Calculations on Ge3 In2 Mg3 (Immm) with PET-OMAD-S (machine-learned potential) yield a V/N of 20.8 A^3/atom. Calculations on Bi2 C15 O15 W3 (P-1) (pressurized to 1.5 GPa) with vdW-DF3-opt2 (remark: doubtful: the cell isn't fully relaxed) yield a V/N of 15.3 A^3/atom. As measured, Bi2 C15 O15 W3 (P-1) at ambient pressure has a volume of 17.61 Å³/atom (diffraction). Calculations on Ir1 Ta4 (I4/m) with vdW-DF2 yield a V/N of 18.2 A^3/atom. With hybrid DFT (HSE06), we obtain for D03 Fe3Al (remark: doubtful: the cells may be in different spin or electronic states, so their differences needn't come from the stated change) a V/N of 12.7 A^3/atom. With GFN1-xTB (tight binding), we obtain for CSi5 (C222) (+3% biaxial strain in the (010) plane) a V/N of 18.4 A^3/atom. Calculations on Co4 Ge2 La1 Sc3 Si2 (I4mm) (biaxially strained by -3% in the (001) plane) with DFT-PBEsol yield a V/N of 16.2 A^3/atom. With MACE-MPA-0+D3(BJ) (machine-learned potential), we obtain for Br1 N1 Sn1 (R-3m) a V/N of 19.5 A^3/atom. Calculations on scheelite-type PbWO4 with DFT-PBEsol yield a V/N of 14.8 A^3/atom. In the lab, it shows a volume of 14.99 Å³/atom (290 K, diffraction). Calculations on ordered InAs0.2Sb0.8 (R3m) (biaxially strained by +4.5% in the (0001) plane) with PET-MAD-S 1.6 (machine-learned potential) yield a V/N of 35.7 A^3/atom. Calculations on HfTiCSi (Pm) with DFT (r2SCAN) yield a V/N of 14.1 A^3/atom. With SevenNet-l3i5 (machine-learned potential), we obtain for Ge2 La1 Pt2 Ti1 (P-3m1) a V/N of 19.5 A^3/atom. With optB88-vdW, we obtain for B1 Ga1 N2 (P-4m2) a V/N of 8.7 A^3/atom.